DFT results

According to r²SCAN+rVV10, Cs3Re2NCl10 in I4/mmm has a density of states effective mass for electrons of 4.9 m0, a 300 K effective density of conduction-band states NC of 2.7e+20 cm⁻³, an energy separation to the next conduction band of the same spin of 0.00 eV, a hole mass of 20 m0, a hole DOS mass mdh of 9.6 m0 and a valence band effective density of states Nv at 300 K of 7.5e+20 cm⁻³. At the r2SCAN meta-GGA level, Ti4NbMn5 in P4/mmm shows a bare intraband plasma frequency ħω_p of 4.15 eV, a lowest bare plasma energy over all polarisations of 2.79 eV, a position of the lowest plasmon resonance of 15.96 eV, a solar energy absorption of an opaque layer of 42 %, a visible transmittance T_vis at a film thickness of 10 nm of 20 % and a bandwidth of hyperbolic dispersion of 0.00 eV. At the r²SCAN + SOC level, orthorhombic NbO2I in Pnma shows a spin splitting of the valence band of 0.00 meV, a spin-splitting parameter α of the valence band of 0.00 eV Å, a magnitude of the conduction-band spin splitting of 0.00 meV and a spin-splitting coefficient αCB of 0.00 eV Å. At the r²SCAN+U level, tetragonal FeInF3 in I4/mcm shows an E_f of -2.21 eV/atom. According to r2SCAN meta-GGA, monoclinic Ca2NiSi2 in C2/m (remark: metallic, and in good metals electrons carry most of the heat) has a bulk modulus divided by modulus of rigidity of 1.87, a vl of 5.96 km/s, a transverse acoustic velocity of 3.33 km/s, an average sound velocity of 3.71 km/s, a θD of 401 K and a minimum lattice thermal conductivity κ_min of 0.93 W m-1 K-1. According to r2SCAN meta-GGA, SrAg10Al2 in Fmmm has a N(EF) of 0.27 per eV per atom. At the r2SCAN meta-GGA level, cubic copper monoselenide in F-43m shows an interband part of Im ε(ω) at a photon energy of 3 eV of 1.6 and an interband part of Im ε(ω) at a photon energy of 5 eV of 1.6. At the HSE06 hybrid DFT level, BeAlH5 in P21 shows a computed band-gap energy of 4.78 eV. At the r²SCAN+rVV10 level, La8Bi3Te4Se in R-3m shows a per-atom electron population of the occupied La(5d) states of 2.1, a per-atom electron population of the occupied La(4f) states of 0.2, an occupied La 4f band centre relative to EF of -1.96 eV, a per-atom electron population of the occupied Bi(6s) states of 1.5, an occupied Bi 6s band centre relative to EF of -10.94 eV and a per-atom electron population of the occupied Bi(6p) states of 3.6. At the r2SCAN meta-GGA level, tetragonal Mn2NbAl in P4/mmm shows a volume per atom of 14.8 Å^3/atom. At the r2SCAN meta-GGA level, HfTi2ZnN in P4/mmm shows a small-sphere absorption in water over the 400–700 nm range of 12 μm²/μm³ and a small-sphere absorption in water over the 700–1350 nm range of 4.8 μm²/μm³. According to r²SCAN+U, triphylite (lithium ferrophosphate) has a slope of Eg versus pressure of -1.7 meV/GPa, a computed ∂Eg/∂(ln V) of 0.17 eV, a computed direct band gap deformation potential ∂Eg,dir/∂ln V of 0.19 eV, a logarithmic volume derivative of the magnetic moment of 0.04 and a bulk modulus (K) of 99.0 GPa. When LiFePO4 (Pnma) is measured, the bulk modulus is 106 GPa (olivine, powder, equation of state).